First-principles data

## KRuF4 (space group P21/c)
DFT-r2SCAN results
volume: 14 Å³/atom

## BaP3 (space group P21/c)
DD-RSH-CAM with spin-orbit coupling results
theoretical excess of the least direct gap over the band gap by DD-RSH-CAM: 0.11 eV

## BaI3Na (space group Cmcm)
DFT-r2SCAN results
volume: 40 Å³/atom

## ZrIrSb (space group F-43m)
r2SCAN with spin-orbit coupling results
band gap with spin-orbit coupling in r2SCAN: 1.50 eV
expt.: optical gap 1.9 eV (diffuse reflectance)

## MgZn4Te5 (space group I-4)
r2SCAN+rVV10 results
density: 5.27 g/cm³
energy above competing phases: 10 meV/atom
cohesive energy: 2.73 eV/atom

## Ir6UZr (space group P4/mmm)
DFT-r2SCAN results
volume: 16 Å³/atom

## BiMgNa (space group P-62m)
DFT-r2SCAN results
energy of formation: -0.5 eV/atom

## Br4HgTl2 (space group Pbam)
DFT-HSE06 results
theoretical band gap: 2.6 eV

## B2Co2Y (space group I4/mmm)
DFT-r2SCAN results
energy of formation: -0.5 eV/atom

## BaLi2Sb2 (space group I4/mmm)
r2SCAN+rVV10 results
theoretical band gap: 0.1 eV

## Al2BeP4Si (space group Pc)
DFT-r2SCAN results
density: 2.40 g/cm³
energy above competing phases: 24 meV/atom
cohesive energy: 4.22 eV/atom

## CHg4Sc3 (space group P21/m)
DFT-r2SCAN results
largest atomic moment: 0.06 μB
magnetisation: 0.03 T
size of the spin polarisation at Fermi level: 3 %
lead of parallel spins over the best other order: 2 meV per magnetic atom

## Ca2O6ReTc (space group R-3)
DFT-r2SCAN results
energy of formation: -2.4 eV/atom

## OS2SnTh (space group P4/nmm)
r2SCAN+rVV10 results
exfoliation energy: 30.3 meV/Å²

## Hg4RbRh (space group P4/mmm)
DFT-r2SCAN results
volume: 30 Å³/atom

## MnO6Sr2Tc (space group I4/m)
DFT-r2SCAN results
density: 6.06 g/cm³
energy above competing phases: 22 meV/atom
cohesive energy: 5.52 eV/atom
states at Fermi level: 0.14 per eV per atom

## Al7Mg3Ni4Sc2 (space group Cm)
DFT-r2SCAN results
density: 3.80 g/cm³
energy above competing phases: 67 meV/atom
cohesive energy: 4.04 eV/atom
states at Fermi level: 0.43 per eV per atom

## CsF4Lu (space group Fmmm)
DFT-r2SCAN results
volume: 18 Å³/atom

## AuCsHg (space group Imm2)
DFT-r2SCAN results
net moment: 0.0 μB/atom

## Be2Cd3Li5P5 (space group P1), no spin
DFT-r2SCAN results
energy of formation: -0.5 eV/atom

## Bi2HgO6 (space group P-31m)
DFT-r2SCAN results
volume: 15 Å³/atom

## PRhY (space group Pnma)
DFT-r2SCAN results
net moment: 0.0 μB/atom

## F13K3Ti2V2 (space group I4/mmm)
r2SCAN+U results
volume: 13 Å³/atom

## Br6Rb2U (space group I4/mmm)
r2SCAN+rVV10 results
energy of formation: -1.8 eV/atom

## Se4SnSr3 (space group R3m)
DFT-r2SCAN results
electronic permittivity by r2SCAN: 7.18

## nitronium nitrate (N2O5)
r2SCAN+rVV10 results
theoretical least direct gap: 1.78 eV

## Er2NiSb2 (space group R3m)
DFT-r2SCAN results
volume: 24 Å³/atom

## C2CrMn2 (space group Pnma), no spin
DFT-PBE results
volume: 8 Å³/atom

## CsO7V2Y (space group R3m)
DFT-r2SCAN results
energy of formation: -2.9 eV/atom

## NaGdO2 (space group R-3m)
DFT-PBE results
shear modulus: 46 GPa
Young's modulus: 116 GPa

## ordered In0.75Al0.25N (space group Pmn21)
DFT-r2SCAN results
volume: 14 Å³/atom

## As5BiSi4 (space group P-3m1)
DFT-r2SCAN results
volume: 26 Å³/atom